Simulation summary

When SbPO$_{5}$ in Cc is calculated with PBE+D3(BJ) (remark: doubtful: it includes the strain energy of another functional's geometry), the E$_{form}$ is -1.41 eV per atom. When AuCuMn$_{2}$As$_{2}$ in P$\bar{4}$m2 is calculated with PBE, the DOS within ~0.2 eV of E$_{F}$ is 0.463 states/eV per atom, the spin polarization near the Fermi level is -2.35 % and the maximum local spin moment is 3.447 Bohr magnetons. When Pb$_{2}$ZrHfO$_{6}$ in P4mm (in the unit cell of Pb$_{2}$ZrTiO$_{6}$) is calculated with PBE, the average distance from each atom to its closest neighbor is 2.111 Å and the first-shell ⟨d⟩ at the Hf site is 1.955 Å. We ran r²SCAN on orthorhombic AuTe2I in #51 (+3% biaxial strain in the (010) plane) and found that its length of lattice vector a is 13.38 Å, its cell length b is 4.033 Å, its cell parameter along the c axis is 4.949 Å, its crystal density is 7.202 g cm⁻³, its average distance from each atom to its closest neighbor is 2.912 Å and its shortest Au–X distance (X in the first shell) is 2.713 Å. When AuTe2I (Pmma) is measured, a = 12.579, b = 4.056, c = 4.741 Å (diffraction, on the paper's own axes). We ran revPBE on Ba$_{4}$ZrTiSn$_{2}$O$_{12}$ in I4/mmm (+2% (100) biaxial strain) (remark: doubtful) and found that its hole effective mass (harmonic mean over directions) is 1.372 m_e. We ran MACE-MPA-0 (machine-learned potential) on Li$_{3}$N in P6/mmm (-1% (0001) biaxial strain) and found that its E$_{strain}$ is 1.211 meV per atom and its avg. in-plane stress (+ = tension) is -1.828 GPa. When Mg$_{2}$TiGeO$_{6}$ in R3 (+3.6% (0001) biaxial strain) is calculated with rigid-ion Morse (force field), the E$_{strain}$ is 33.69 meV per atom and the avg. in-plane stress (+ = tension) is 13.96 GPa. When TaW$_{4}$CN$_{4}$ in P$\bar{6}$m2 is calculated with PBE, the DOS within ~0.2 eV of E$_{F}$ is 0.380 states/eV per atom. We ran r2SCAN+rVV10 on WMo$_{2}$ in P$\bar{3}$m1 (under biaxial strain of +3.6% in the (0001) plane, other dimensions fixed) and found that its DOS within ~0.2 eV of E$_{F}$ is 0.527 states/eV per atom, its mean Fermi speed is 7.383 10⁵ m/s, its E$_{strain}$ is 78.55 meV per atom and its avg. in-plane stress (+ = tension) is 20.58 GPa. We ran PBE on YSc$_{2}$N$_{3}$ in P$\bar{3}$m1 (uniaxial strain ∥ [1$\bar{1}$00]: +0.8%) and found that its lowest optical-branch frequency at the BZ center (negative for an imaginary mode) is 141.1 cm-1. When Hg$_{4}$ZnS$_{5}$ in R3m is calculated with PBE0+D3(BJ)-ATM, the calculated minimum vertical band gap is 1.252 eV. When Cr$_{2}$ZrTiN$_{4}$ in Pmm2 is calculated with MACE-MPA-0 (machine-learned potential), the E$_{form}$ is -1.06 eV per atom. When InVC$_{2}$ in R3m is calculated with B3LYP, the calculated bandgap is 1.66 eV. When SiGe5N8 in Pm (-1.5% biaxial strain in the (001) plane) is calculated with PBEsol, the cell volume per atom is 11.8 Å³/atom. When Er$_{5}$Pr$_{3}$Ni$_{2}$Sn$_{2}$ in F$\bar{4}$3m is calculated with PBE, the E$_{form}$ is -0.39 eV per atom. When In2Ga6Se5S3 in P3m1 (at 0.5 GPa) is calculated with PBE+D3(BJ), the length of lattice vector a is 3.762 Å, the cell parameter along the c axis is 31.58 Å, the crystal density is 4.887 g cm⁻³, the average distance from each atom to its closest neighbor is 2.471 Å, the shortest In–X distance (X in the first shell) is 2.504 Å and the maximum first-shell bond length around indium is 2.610 Å. We ran PBE on Mo2CoNiP2 in P-62m (at 4.5 GPa) and found that its cell volume per atom is 12.1 Å³/atom. We ran PBEsol on BaSrIrO4 in I4mm and found that its E$_{form}$ is -2.00 eV per atom. When GeSi2N4 in P21/m (-1.6% biaxial strain in the (001) plane) is calculated with PBE, the length of lattice vector a is 7.665 Å, the cell length b is 2.935 Å, the cell parameter along the c axis is 7.859 Å, the crystal density is 3.970 g cm⁻³, the average distance from each atom to its closest neighbor is 1.749 Å and the shortest N–X distance (X in the first shell) is 1.732 Å. When TaWSn2S8 in Pmm2 is calculated with LDA, the cell volume per atom is 20.1 Å³/atom. When Al in Fm-3m is calculated with r²SCAN, the crystal density is 2.823 g cm⁻³, the average distance from each atom to its closest neighbor is 2.821 Å, the length of lattice vector a is 3.989 Å and the closest interatomic contact involving aluminum is 2.821 Å. Measurements on it find a density of 2.69 g/cm³ (fcc, 293 K) and a = 4.049 Å (298 K). When PbRuO$_{3}$ in Pm$\bar{3}$m is calculated with PBEsol, the lowest optical-branch frequency at the BZ center (negative for an imaginary mode) is -84.68 cm-1. When cubic perovskite BaCrO$_{3}$ is calculated with r²SCAN (remark: not the ground state), the cell volume per atom is 12.1 Å³/atom. When KCO2 in C2/m is calculated with PBEsol, the cell volume per atom is 15.1 Å³/atom. Experimentally, KCO2 (Pbam) has a volume of 14.35 Å³/atom (diffraction). We ran rev-vdW-DF2 on HfZrC2 in P4/mmm (remark: without LO-TO splitting) and found that its maximum zone-center phonon frequency (no LO-TO splitting) is 592 cm-1. We ran SevenNet-0 (machine-learned potential) on GaAlB2N4 in P3m1 and found that its compression modulus is 258 GPa. We ran WC on an atomically thin sheet of TaS$_{2}$ (+1.5% equibiaxial in-plane strain) and found that its vacuum work function is 6.01 eV. When Ga$_{3}$P$_{2}$As in P3m1 (in the unit cell of In$_{3}$P$_{2}$As) is calculated with PBE, the average distance from each atom to its closest neighbor is 2.583 Å and the mean Ga-site bond distance (CN = 4) is 2.614 Å. We ran MACE-MPA-0 (machine-learned potential) on Al2TaNbO8 in Pnc2 (-0.75% biaxial strain in the (100) plane) and found that its E$_{strain}$ is 1.312 meV per atom and its avg. in-plane stress (+ = tension) is -2.714 GPa. We ran r²SCAN on stannite Cu$_{2}$ZnGeTe$_{4}$ (+1% (100) biaxial strain) and found that its cell volume per atom is 27.4 Å³/atom. When 4H-SiC in P63mc is calculated with PBE+rVV10L (remark: doubtful: it includes the strain energy of another functional's geometry), the E$_{form}$ is -0.27 eV per atom. When it is measured, the formation enthalpy is -66.6 kJ/mol, or -0.345 eV/atom (4H). When CdZnSSe in Pmm2 (+0.8% uniaxial strain along [001]) is calculated with PBE (remark: without LO-TO splitting), the maximum zone-center phonon frequency (no LO-TO splitting) is 255 cm-1.